Computed values

non-SCC DFTB+LJ (tight binding) run on MoS₂, isolated sheet, uniaxially strained by +3% along a shortest lattice vector finished: strain-induced change in total energy = 11.92 meV/atom, σ2D (uniaxial, tensile positive) = 4.037 N/m
DFT (PBEsol) run on TiSiC2 (P3m1), +1% biaxial strain in the (0001) plane (remark: without LO-TO splitting) finished: ω_max(Γ) = 794 1/cm
DFT (PBEsol) run on MnFePtNi₅ (Amm2, #38) finished: magnetic moment per atom = 1.20 μB per atom
vdW-DF-C09 run on Zr2S3Te (P3m1) finished: density of states within about 0.2 eV of the Fermi energy = 0.217 states/eV per atom
r2SCAN meta-GGA run on cubic CdSe (F4̄3m, #216) (remark: without LO-TO splitting) finished: ω_max(Γ) = 164 1/cm [experiment: zone-centre TO phonon 169 cm⁻¹ (zincblende, 300 K)]
HSE06 hybrid DFT run on AgCrTe2 (R3m), +3% biaxial strain in the (0001) plane finished: largest on-site spin moment = 3.404 μB
DFT (PBE) run on V2TaNbO8 (Immm), -0.8% uniaxial strain along [001] finished: calculated band gap = 0.00 eV
SevenNet-0 (machine-learned potential) run on TiPtSi (F4̄3m, #216), under 16 GPa finished: mean atomic volume = 15.8 A^3/atom
DFT (PBE) run on Li2SrNb2O7 (I4/mmm), +2% biaxial strain in the (001) plane finished: strain perpendicular to the (001) plane = -2.512 %
PBE+U run on AgCoZr₂F₁₁ (P1̄, #2) finished: largest on-site spin moment = 2.820 μB
Tersoff (force field) run on SiGe (P-3m1), -3% uniaxial strain along [0001] (remark: without LO-TO splitting) finished: ω_max(Γ) = 530 1/cm [experiment: Si0.5Ge0.5 (diamond-type random alloy, Fd-3m): highest zone-centre phonon 490 cm⁻¹ (film, 300 K, Raman scattering)]
DFT (PBEsol) run on CaCl2-type CaBr₂ finished: mean atomic volume = 32.0 A^3/atom [experiment: volume 32.74 Å³/atom (diffraction)]
rev-vdW-DF2 run on Sn₄SiC₃ (P3m1, #156) finished: mean atomic volume = 18.0 A^3/atom
DFT (PBE) run on WTi₃Si₄ (Pmm2, #25), (001) in-plane biaxial strain of +0.5% finished: lattice parameter along the a axis = 3.026 Å, lattice constant b = 8.197 Å, c = 4.837 Å, calculated density = 6.088 g/cm^3, average nearest-neighbour interatomic distance = 2.635 Å, smallest first-neighbour distance of titanium = 2.627 Å
r2SCAN+D4 run on AlP (P63mc), at 10 GPa finished: low-frequency dielectric constant = 9.2 [experiment: AlP (F-43m) at ambient pressure: static permittivity 9.8 (compilation)]
PBE+D3(BJ) run on Cd₄Pb₂S₃Se₃ (P3m1, #156) (remark: doubtful: it includes the strain energy of another functional's geometry) finished: E_f = -0.51 eV atom⁻¹
r2SCAN+D3(BJ) run on SnPt₂S₃Se₃ (P3m1, #156), uniaxial strain ε = -0.75% along [112̄0] finished: calculated smallest valence-to-conduction band gap at the same k-point = 1.085 eV
rev-vdW-DF2 run on Hf3ZrO8 (Amm2) finished: calculated band gap = 4.51 eV
DFT (PBE) run on AgBiS₂ (R3̄m, #166) finished: E_f = -0.23 eV atom⁻¹ [experiment: AgBiS2 (phase not stated): formation enthalpy -118.6 kJ/mol (298 K, EMF)]
DFT (PBE) run on Al₅PAs₂Sb₂ (Cm, #8), uniaxial strain ε = +2.4% along [001] finished: maximum distance from Sb to its first-shell neighbors = 2.718 Å, average strain perpendicular to the loading direction = -0.455 %
DFT (PBEsol) run on MgInCH (P4/mmm, #123) finished: density of states within about 0.2 eV of the Fermi energy = 0.117 states/eV per atom, GH = 51.96 GPa, modulus of elasticity (Hill average) = 132.8 GPa, c11 = 187.9 GPa, c12 = 47.91 GPa, c13 = 52.68 GPa
PET-OMAD-S (machine-learned potential) run on B₄PSb₃ (Cm, #8) finished: E_f = 0.26 eV atom⁻¹
PET-OMAD-S (machine-learned potential) run on sigma-Ta₂Al (P4₂/mnm, #136), under 10 GPa finished: mean atomic volume = 15.8 A^3/atom
r2SCAN meta-GGA run on Ba₃Sn₂ (P4₃2₁2, #96), uniaxial strain ε = -0.5% along [001] finished: lattice parameter along the a axis = 6.676 Å, c = 17.97 Å, calculated density = 5.387 g/cm^3, average nearest-neighbour interatomic distance = 3.336 Å, smallest first-neighbour distance of tin = 2.973 Å, maximum distance from Sn to its first-shell neighbors = 2.973 Å
DFT (PBEsol) run on FePt2Cu (Pmmm) finished: density of states within about 0.4 eV of the Fermi energy = 0.736 states/eV per atom, largest on-site spin moment = 3.072 μB
DFT (PBE) run on CoAu2InSn (P3m1) finished: E_f = 0.11 eV atom⁻¹
DFT (PBE) run on In₂GaAl₂P₅ (Cm, #8), (010) in-plane biaxial strain of -1% finished: lattice parameter along the a axis = 13.17 Å, lattice constant b = 4.041 Å, c = 9.744 Å, calculated density = 3.734 g/cm^3, average nearest-neighbour interatomic distance = 2.406 Å, smallest first-neighbour distance of phosphorus = 2.363 Å
PET-OMat-S+D3(BJ) (machine-learned potential) run on In₃GaTeSe₃ (P3m1, #156) finished: minimum optical phonon frequency ω_min at the Γ point (imaginary modes negative) = 17.62 1/cm
PBEsol+SOC run on ZrPtGe₂ (Pmn2₁, #31), strained +4.5% in shear between [010] and [100] finished: calculated band gap = 0.00 eV
DFT-LDA run on MnPtPdNi₅ (Pmmm, #47) (remark: doubtful: it includes the strain energy of another functional's geometry) finished: E_f = 0.02 eV atom⁻¹
r2SCAN meta-GGA run on ZrSi₃CGe₃ (R3m, #160) finished: density of states within about 0.2 eV of the Fermi energy = 0.155 states/eV per atom
DFT (PBEsol) run on Sc3InN4 (Cmmm) finished: lattice parameter along the a axis = 6.347 Å, lattice constant b = 9.066 Å, c = 3.199 Å, calculated density = 5.515 g/cm^3, average nearest-neighbour interatomic distance = 2.229 Å, smallest first-neighbour distance of nitrogen = 2.202 Å